Within vdW-DF-cx, trigonal titanium nickel arsenide (TiNi2As2) [P-3m1, #164] is found to have a formation energy per atom of -0.42 eV per atom. Within DFT (PBEsol), tetragonal strontium lead oxide (SrPbO3) [I4/mcm, #140] is found to have a formation energy per atom of -1.76 eV per atom. Experiment gives SrPbO3 (Pnma) a formation enthalpy of -949.4 kJ/mol (powder, 298.15 K, isoperibol solution calorimetry in 6M HCl). Hf6NiGe2 [P-62m] was studied in WC (remark: doubtful: it includes the strain energy of another functional's geometry), where its formation energy per atom equals -0.56 eV per atom. Within HSE06 hybrid DFT, rhombohedral MnFe2Pt intermetallic [R-3m, #166] (remark: not the ground state) is found to have a formation energy per atom of -0.10 eV per atom. Within DFT-LDA, rhombohedral cadmium zinc telluride (Cd3ZnTe4) [R3m, #160] (remark: doubtful: it includes the strain energy of another functional's geometry) is found to have a formation energy per atom of -0.34 eV per atom. Within mBEEF, orthorhombic cadmium aluminum indium oxide (CdAlInO4) [Imma, #74] is found to have a formation energy per atom of -2.14 eV per atom. trigonal mercury cadmium selenide (HgCdSe2) [P3m1, #156] was studied in r2SCAN meta-GGA, where its formation energy per atom equals -0.50 eV per atom. Within HSE06 hybrid DFT, tetragonal potassium gold chloride (K2AuCl4) [P4/mmm, #123] is found to have a formation energy per atom of -1.30 eV per atom.